Benchmark for Hg19As10Br18 (P-1)

Volume
- calculated, r²SCAN+rVV10: 28.2 Å³/atom
- lab: 27.90 Å³/atom (diffraction)